DFT results

Within DFT (r2SCAN), Fe9Ge [C2/m] (at 5 gigapascals) is found to have a lowest Γ-point phonon frequency excluding acoustic modes (imaginary reported as negative) of 136.7 1/cm.

Ag2ZnSiS2Te2 [Fmm2] was studied in hybrid DFT (HSE06), where its formation energy from the elements equals -0.38 eV atom⁻¹.

ordered Sc0.5Al0.5N [R-3m] (at 2.5 gigapascals) was studied in DFT (r2SCAN), where its volume strain ε_V equals -1.027 %.

Within DFT-LDA, BeCd3Se4 [R3m] is found to have a calculated bandgap energy of 0.59 eV.

Within DFT (PBEsol), BAl3Sb4 [P-4m2] is found to have a modulus of rigidity (Hill average) of 32.80 GPa, a Young's modulus (Voigt–Reuss–Hill average) of 83.54 GPa, a second-order elastic constant C11 of 108.5 GPa, a second-order elastic constant C12 of 26.85 GPa, a second-order elastic constant C13 of 45.17 GPa and a second-order elastic constant C33 of 102.7 GPa.

Within DFT (r2SCAN), La4PAsSb2 [P2/m] (+0.5% uniaxial strain along [001]) is found to have a DOS near E_F (about ±0.2 eV) of 0.072 states/eV per atom, a strain energy E_s of 0.204 meV per atom and an applied uniaxial stress (σ > 0 for tension) of 0.409 GPa.

BaPb3Te4 [Cmmm] was studied in DFT (PBEsol) (remark: doubtful), where its average electronic part of the relative permittivity equals 17.75 and its zero-frequency electronic refractive index (directional average) equals 4.213.

ordered Ta2.5Nb0.5Si [P-4m2] was studied in AM05 (remark: doubtful: the cell and its end members may not have kept one structure), where its E_mix (ref. Nb3Si and Ta3Si, both Pm-3n) equals -0.006 meV per atom.

Within hybrid DFT (HSE06), Sn2Cd3SSe4 [R3m] (remark: doubtful) is found to have a calculated bandgap energy of 0.38 eV.

Within DFT (PBEsol), SrN6 [Fddd] (at 5 gigapascals) is found to have a calculated direct gap E_g,dir of 3.640 eV.

SrScCuTe3 [P2_1/m] was studied in DFT (r2SCAN), where its lattice parameter a equals 8.848 Å, its lattice parameter b equals 4.251 Å, its lattice parameter c equals 9.592 Å, its density equals 5.511 g cm⁻³, its nearest-neighbor distance averaged over all atoms equals 2.860 Å and its conventional unit-cell parameter β equals 104.8 degrees.

BaNiF6 [R-3m] ([1-100] axis strained uniaxially by +1%) was studied in optB88-vdW, where its atomic volume equals 13.7 Å³ per atom.

PtAu3 [Pm-3m] (lattice fixed to that of PtPd3) was studied in DFT-LDA, where its lowest Γ-point phonon frequency excluding acoustic modes (imaginary reported as negative) equals 138.6 1/cm.

wurtzite InP [P63mc] (+1.5% uniaxial strain along [1-100]) was studied in GFN1-xTB (tight binding), where its atomic volume equals 26.9 Å³ per atom. In experiments on unstrained InP (F-43m), the volume is 25.41 Å³/atom (diffraction).

Mg3Zn3Y4Mn2 [I4/mmm] was studied in PET-OMat-S (machine-learned potential), where its atomic volume equals 21.7 Å³ per atom.

Within rMS-RPBEl, HfPdAgCd [F-43m] is found to have a formation energy from the elements of -0.33 eV atom⁻¹.